Computed values

optB88-vdW run on SrCaPI in Pmm2, at 1.5 GPa finished: mean atomic volume = 39.7 Å³ per atom
PW91 run on LuTaO4 in P21 finished: mean atomic volume = 11.9 Å³ per atom; vs experimental value: LuTaO4 (P2/c): volume = 11.92 Å³/atom (diffraction)
PBE run on B2 ZnMn in Pm-3m, no. 221 finished: mean atomic volume = 13.8 Å³ per atom; vs experimental value: volume = 14.47 Å³/atom (diffraction)
PBE+D3 run on 4H-SnS2 in P63mc, +1.6% biaxial strain in the (0001) plane finished: mean atomic volume = 23.7 Å³ per atom
SevenNet-0 (machine-learned potential) run on orthorhombic Pb3Ge3STe5 in Pmmm, no. 47 finished: mean atomic volume = 30.6 Å³ per atom
PBE+D3(BJ) run on WZrS3Se in P3m1 finished: mean atomic volume = 19.9 Å³ per atom
RPBE run on cubic AlGa3N4 in P-43m, no. 215, +1.6% biaxial strain in the (001) plane finished: mean atomic volume = 12.2 Å³ per atom
PET-OMat-S (machine-learned potential) run on Cd2STe in P-4m2, +0.5% biaxial strain in the (110) plane finished: mean atomic volume = 31.1 Å³ per atom
PBE run on α-cristobalite SiO2 finished: mean atomic volume = 15.1 Å³ per atom; vs experimental value: volume = 14.27 Å³/atom (296 K, diffraction)
PBE run on AgAlTe2 in I-42d, +0.75% biaxial strain in the (001) plane finished: mean atomic volume = 31.6 Å³ per atom; vs experimental value: unstrained AgAlTe2 (I-42d): volume = 29.31 Å³/atom (diffraction)
TPSS run on rutile GeO2, at 6 GPa finished: mean atomic volume = 9.5 Å³ per atom; vs experimental value: GeO2 (P42/mnm) at ambient pressure: volume = 9.21 Å³/atom (diffraction)
PBE run on orthorhombic Co5Tb3Si in Imma, no. 74 finished: mean atomic volume = 16.3 Å³ per atom
PBE run on trigonal FeCuSe2 in P3m1, no. 156 finished: mean atomic volume = 21.5 Å³ per atom; vs experimental value: FeCuSe2 (P-42c): volume = 21.12 Å³/atom (diffraction)
SevenNet-0 (machine-learned potential) run on rhombohedral ZnPbTe2 in R-3m, no. 166 finished: mean atomic volume = 29.4 Å³ per atom
PET-OMat-S (machine-learned potential) run on tetragonal Hg2TeS in P-4m2, no. 115 finished: mean atomic volume = 31.8 Å³ per atom
PBE+U run on orthorhombic ReEu2B2 in Pnma, no. 62 finished: mean atomic volume = 21.7 Å³ per atom
PBE run on rhombohedral BiLiO3 in R-3, no. 148 finished: mean atomic volume = 13.0 Å³ per atom
SevenNet-0 (machine-learned potential) run on tetragonal Ag6AuPd in P4/mmm, no. 123, -2% uniaxial strain along [001] finished: mean atomic volume = 17.7 Å³ per atom
PET-OMat-S (machine-learned potential) run on trigonal GaB2Al3Sb6 in P31m, no. 157 finished: mean atomic volume = 26.0 Å³ per atom
LDA run on cadmoselite (CdSe) finished: mean atomic volume = 27.4 Å³ per atom; vs experimental value: volume = 28.05 Å³/atom (diffraction)
PBE run on AgPb3 in I4/mmm, -1.5% biaxial strain in the (100) plane finished: mean atomic volume = 28.5 Å³ per atom
MEAM (force field) run on trigonal Fe2Mn in P-3m1, no. 164, -1.5% biaxial strain in the (10-10) plane finished: mean atomic volume = 11.7 Å³ per atom
PBEsol run on BC8 Sn, -1% uniaxial strain along [001] finished: mean atomic volume = 31.3 Å³ per atom; vs experimental value: unstrained Sn (I41/amd): volume = 27.05 Å³/atom (diffraction)
PET-OMat-S (machine-learned potential) run on stannite-type GaZn2CuS4 finished: mean atomic volume = 19.6 Å³ per atom; vs experimental value: volume = 19.03 Å³/atom (299 K, diffraction)